Compound	Symmetry	System	Theory	Result	lab value
In3Al3N4As2	P3m1	-	r2SCAN	lattice constant a 3.622 Å; lattice constant c 17.73 Å	-
O8Sn3V2	C2	-	rev-vdW-DF2	lattice constant a 9.343 Å; lattice constant b 6.428 Å; lattice constant c 7.444 Å; density 4.838 g/cm³; mean distance to the nearest neighbour 1.840 Å; β of the conventional cell 115.9 °	-
InSe (indium(II) selenide)	Pnnm	-	PBEsol	lattice constant a 4.456 Å; lattice constant b 11.08 Å; lattice constant c 4.131 Å; density 6.309 g/cm³; mean distance to the nearest neighbour 2.646 Å; shortest distance between two atoms 2.646 Å	InSe (rhombohedral, R3m): density = 5.59 g/cm³
CHfNZr	R3m	-	PBEsol	lattice constant a 3.240 Å; lattice constant c 15.89 Å	-
chalcopyrite MgSiAs2	I-42d	-	PBEsol	lattice constant a 5.932 Å; lattice constant c 10.59 Å; density 3.603 g/cm³; mean distance to the nearest neighbour 2.421 Å; mean distance from Mg to its 4 nearest neighbours 2.617 Å	a = 5.908, c = 10.6 Å
β-disilver telluride	P2_1/c	-	PBEsol	lattice constant a 7.840 Å; lattice constant b 4.403 Å; lattice constant c 8.995 Å; density 8.708 g/cm³; mean distance to the nearest neighbour 2.823 Å; β of the conventional cell 122.5 °	a = 8.162, b = 4.467, c = 8.973 Å (monoclinic beta phase, P21/c setting, on the paper's own axes), density = 8.402 g/cm³ (hessite, calculated from X-ray cell)
stishovite (silicon(IV) oxide)	-	-	PBEsol	lattice constant a 4.197 Å; lattice constant c 2.679 Å; density 4.229 g/cm³; mean distance to the nearest neighbour 1.766 Å; shortest distance between two atoms 1.766 Å	a = 4.179, c = 2.665 Å (stishovite, 298 K, X-ray diffraction), density = 4.29 g/cm³ (stishovite, from X-ray cell)
GaIn5N6	P31m	In-site Zn (Zn_{In}) (site 2 of 2), site fraction 1/15	r2SCAN	lattice constant a 6.016 Å; lattice constant c 5.615 Å; mean distance from the doped site to its 4 nearest neighbours 2.090 Å; change in volume per atom -1.229 %	-